DFT results

[r2SCAN+rVV10] SnSb3 (space group R-3m): shear modulus = 20 GPa, Young's modulus = 51 GPa
[HSE06] Cd2ZnTe2Se (space group Cmc21): calculated least direct gap = 1.75 eV
[r2SCAN] Sc2Mg3Ag3 (space group P4/mmm): shear modulus = 31 GPa, Young's modulus = 80 GPa
[r2SCAN] Mg5Cd6 (space group Cmmm), (131) surface: work function = 3.91 eV
[r2SCANh] KNa2GaO3 (space group Pnma): static dielectric constant = 12.9
[r2SCAN] VAs6O12 (space group R-3): volume = 14.3 Å³ per atom
[r2SCAN] calcium indate (CaIn2O4) (space group Fd-3m): lattice thermal conductivity in its best direction at 300 K by the Boltzmann equation in r2SCAN = 14.68 W/(m K)
[HSE06] Ba2CdTeO6 (space group R-3): calculated least direct gap = 2.92 eV; vs observed: Ba2CdTeO6 (I4/m): band gap 3.3 eV (powder, diffuse reflectance)